Computed values

| compound | space group | theory | remark | volume [Å^3/atom] | lab value |
|---|---|---|---|---|---|
| Ag2La3In | P4/mmm | r²SCAN | - | 28.8 | - |
| InAl3P3Sb | R3m | GFN1-xTB (tight binding) | - | 23.1 | - |
| RuIrNiAl3 | P4mm | GGA-PBEsol | - | 12.8 | - |
| baddeleyite-type TaNO | - | r2SCAN-L | - | 10.8 | volume 10.66 Å³/atom (diffraction) |
| Li2LaInTe4 | P2/m | AM05 | - | 28.6 | - |
| CuTi2As3 | P-4m2 | r²SCAN | - | 16.1 | - |
| potassium uranate | I4/mmm | MACE-MPA-0 (machine-learned potential) | - | 18.4 | volume 17.62 Å³/atom (diffraction) |
| Ti3WNi2 | P4/mmm | r²SCAN | - | 14.3 | - |
| Zr4RuPd | P4/mmm | SevenNet-l3i5 (machine-learned potential) | doubtful: it relaxed to a cell whose proportions differ from the given one's by over 8% | 20.3 | - |
| Ga3AlP2Sb2 | R3m | vdW-DF2 | - | 27.4 | - |
| LaAu | Cmcm | GGA-PBEsol | - | 26.6 | - |
| Ga3AlNAs3 | P3m1 | r²SCAN | - | 19.8 | - |